Calculated properties

Formula & Symmetry & Case & Method & Remark & Result & experiment \\
\hline
hexagonal TaNbVN3 & No. 174 & -4.5% (0001) biaxial strain, out-of-plane dimension fixed & GGA-PBE & - & strain energy 105.4 meV atom⁻¹; average in-plane stress (σxx + σyy)/2 (tensile > 0) -37.45 GPa & - \\
tetragonal CsRbGe2Cl6 & No. 123 & - & MACE-MPA-0 (machine-learned potential) & - & volume 30.3 Å^3/atom & - \\
B1 ScS & - & +2% biaxial strain parallel to (001) & DFT-LDA & - & volume 17.1 Å^3/atom & unstrained ScS (Fm-3m): volume = 17.23 Å³/atom (diffraction) \\
tetragonal Sr2HfSnO6 & No. 123 & at a pressure of 6 GPa & PET-OMAD-S (machine-learned potential) & - & volume 13.1 Å^3/atom & - \\
rocksalt LaN & No. 225 & +1.5% shear deformation between [110] and [001] & DFT-LDA & - & strain energy 0.941 meV atom⁻¹; tangential stress 1.118 GPa & - \\
monoclinic Zn2SSe & No. 8 & - & GGA-PBEsol & - & harmonic average of the effective mass of holes over crystal directions 0.340 m_0 & - \\
rhombohedral Sb3GaAs4 & No. 160 & in the In3GaAs4 lattice & GGA-PBE & - & theoretical band gap 0.00 eV & - \\
cubic Zr4Co7Ge6 & No. 229 & +2.4% biaxial strain parallel to (111) & r2SCAN meta-GGA & - & theoretical band gap 0.00 eV & - \\
rhombohedral MgZnSe2 & No. 166 & - & GGA-PBE & - & ΔE (vs. R3m phase) 168.2 meV atom⁻¹ & - \\
PtSSe & - & nanosheet, +1% in-plane biaxial strain & MS2 & doubtful & VBM depth below vacuum 6.56 eV & - \\
Sb2SeTe2 & - & nanosheet, uniaxial strain εxx = +1.5%, x ∥ shortest lattice vector & SevenNet-0 (machine-learned potential) & - & strain energy 0.621 meV atom⁻¹; 2D uniaxial stress σ (positive in tension) 0.430 N/m & - \\
orthorhombic BaPbTi2O6 & No. 38 & - & GGA-PBEsol & - & effective mass of electrons 0.75 m_0 & - \\
hexagonal HfMoN2 & No. 187 & - & PET-OMat-S (machine-learned potential) & - & lowest zone-center optical phonon frequency (negative if imaginary) 125.0 1/cm & - \\
TaTi3Si4 & Pmmm & - & PET-OMAD-S (machine-learned potential) & - & ΔEf -0.54 eV atom⁻¹ & - \\
monoclinic Sn2GeC & No. 6 & - & PET-OMat-S (machine-learned potential) & without LO-TO splitting & highest Γ-point phonon frequency 927 1/cm & - \\
bcc In & - & - & r2SCAN meta-GGA & - & volume 26.5 Å^3/atom & In (I4/mmm): volume = 26.14 Å³/atom (diffraction) \\
Ta2VAl9 & Fmmm & - & MACE-MPA-0 (machine-learned potential) & - & arithmetic mean of the Voigt and Reuss shear moduli 101.1 GPa; E_Hill 248.0 GPa; ν (Hill average) 0.227; longitudinal wave velocity of the polycrystalline aggregate 6.878 km s⁻¹; isotropic aggregate VS 4.088 km s⁻¹; θD from the mean sound velocity 546.4 K & - \\
orthorhombic NiHgO4 & No. 38 & - & GGA-PBEsol & doubtful: it includes the strain energy of another functional's geometry & ΔEf -0.07 eV atom⁻¹ & - \\
NiAs-type MnSe & P63/mmc & - & GGA-PBE & - & lattice constant a 3.785 Å; c lattice constant 6.157 Å; ρ_calc 5.823 g/cm³; average nearest-neighbor distance 2.673 Å; shortest Mn nearest-neighbour distance 2.673 Å; maximum first-shell bond length around manganese 2.673 Å & a = 3.87, c = 6.3 Å (NiAs type, powder, 4.2 K, neutron diffraction); MnSe (Fm-3m): density = 5.45 g/cm³ \\
trigonal NbWSTe3 & No. 156 & - & rev-vdW-DF2 & - & ΔEf -0.39 eV atom⁻¹ & - \\
Cr2F3Cl3 & - & nanosheet, +2.4% in-plane uniaxial strain perpendicular to the shortest lattice vector & GGA-PBEsol & doubtful & electron affinity χ 4.83 eV & - \\
GdGa2AlO6 & Cm & on the lattice of InGa2AlO6 & GGA-PBE & - & magnetization M 0.70 μB per atom & - \\
tetragonal GdB5C & No. 99 & - & SCAN & - & theoretical band gap 0.00 eV & - \\
orthorhombic MgPtZn & No. 74 & - & GGA-PBEsol & - & ρ_calc 9.892 g/cm³; average nearest-neighbor distance 2.649 Å; lattice constant a 4.959 Å; b 5.483 Å; c lattice constant 7.032 Å; mean bond length between the Pt site and its 12 nearest neighbours 2.788 Å & - \\